We ran GGA-PBEsol on the (010) surface of YSc2Hf3N6 in C2/m (9.6 Å film) and found that its workfunction is 2.85 eV. We ran PBEsol+DMFT on NiCu2Al in P4/mmm and found that its largest persistent d-electron local moment in the paramagnet is 0.065 μB and its highest instantaneous on-site magnetic moment of the d electrons is 0.948 μB. When the neutral point defect V_Ag in trigonal Ag2Cu7 intermetallic in P-31m (27-atom cell, Ag-rich) is calculated with r²SCAN+D4+SOC (remark: doubtful: it includes the strain energy of another functional's geometry), the formation energy is 0.56 eV. We ran HSE06 hybrid DFT on the point defect H_O (next to 1 Al and 1 Si) in sillimanite (Al2SiO5) (1 in 20) and found that its calculated largest energy gap near the Fermi level is 4.377 eV, its calculated HOMO-LUMO gap is 2.131 eV, its total magnetic moment per cell is 1 μB and its highest spin magnetic moment among all atomic sites is 0.125 μB. Measurements on undoped Al2SiO5 (Pnma) find a band gap of 9.1 eV (single crystal, XPS valence edge plus core-level electron energy loss onset). When Cl substituting for Se (next to 1 Cr, 3 Na and 2 Sc) in Na2ScCrSe4 in P2/m (1 in 16) is calculated with HSE06 hybrid DFT (remark: doubtful), the calculated largest energy gap near the Fermi level is 1.268 eV. We ran r2SCAN meta-GGA on tetragonal CuAgIn12Bi2 intermetallic in I4/mmm and found that its density is 8.022 g/cm3, its average nearest-neighbor distance is 3.122 angstrom, its lattice parameter a is 6.887 angstrom, its length of lattice vector c is 17.17 angstrom, its mean nearest-neighbour (NN) distance of silver for a coordination number of 12 is 3.298 angstrom and its mean nearest-neighbour (NN) distance of copper for a coordination number of 12 is 3.154 angstrom. We ran MN15-L on LaRuIrB2 in I-4m2 and found that its D(E) averaged from about 0.4 eV below to about 0.4 eV above E_F is 0.327 states/eV per atom. We ran GGA-PBEsol on monoclinic calcium lanthanum platinum silicide CaLaPtSi in Pm and found that its longitudinal wave speed c_L in a polycrystal is 3.781 km s⁻¹, its shear sound speed (polycrystalline) is 1.804 km s⁻¹ and its Debye temperature derived from elastic moduli is 208.7 K. We ran r2SCAN meta-GGA on the (110) face of tetragonal MnCo5Ga4 intermetallic in P4/mmm (8.0 Å film) (remark: doubtful) and found that its E_surf is 1.82 J/m^2. When the point defect N_O in cubic scandium gallium oxide Sc3GaO in Pm-3m (1 in 7) is calculated with r2SCAN meta-GGA, the substitutional energy is 1.65 eV. When Re substituting for Si (site 4 of 5) in 15R-SiC in R3m (1 in 35) is calculated with GGA-PBEsol, the total magnetic moment per cell is 1 μB and the highest spin magnetic moment among all atomic sites is 0.461 μB. When the point defect Mo_W in trigonal tungsten hydride WH in P-3m1 (1 in 18) is calculated with MS0 (remark: doubtful: it includes the strain energy of another functional's geometry), the substitutional energy is -0.36 eV. We ran PET-MAD-S 1.6 (machine-learned potential) on the point defect Sn_Al (site 4 of 4) in trigonal WMoCuAl9 intermetallic in P312 (1 in 27) and found that its substitutional energy is 0.95 eV. We ran GGA-PBEsol on a slab model of the (101) surface of Cu2Al5 intermetallic (about 8 Å thick, with Co for the outermost Cu) (remark: doubtful) and found that its D(E) averaged from about 0.2 eV below to about 0.2 eV above E_F is 0.593 states/eV per atom and its highest spin magnetic moment among all atomic sites is 0.940 μB. When an isolated sheet of monoclinic Pt3 S4 Se4 V1 in Pm (1 layer) is calculated with r²SCAN+D3(BJ) (remark: doubtful), the IP is 5.67 eV. We ran MVS on a sheet of CrAlSe3 in Cmc21 (1 layer) and found that its electron affinity (EA) is 5.58 eV.